When triclinic C8H10INO (space group P-1, triclinic) is calculated with rVV10, the electron effective mass is 3.12 electron masses.
We ran EAM (force field) on Ta6MoW4Cu (space group Imm2) (remark: without LO-TO splitting) and found that its highest zone-center phonon is 216 cm⁻¹.
When Bi2O2Se (space group I4/mmm) (-0.75% uniaxial strain along [100]) is calculated with LDA, the volume is 18.1 Å³ per atom. In the lab, unstrained Bi2O2Se (I4/mmm) shows a volume of 18.49 Å³/atom (diffraction).
When tetragonal Fe-Al-Sn compound FeAlSn (space group I4mm, tetragonal) (+0.75% biaxial strain in the (001) plane) is calculated with LAK, the density of states within about 0.2 eV of the Fermi level is 0.517 states/eV per atom, the mean Fermi velocity is 6.090 10⁵ m/s, the spin polarisation near the Fermi level is -23.87 % and the largest spin moment on one atom is 2.661 μB.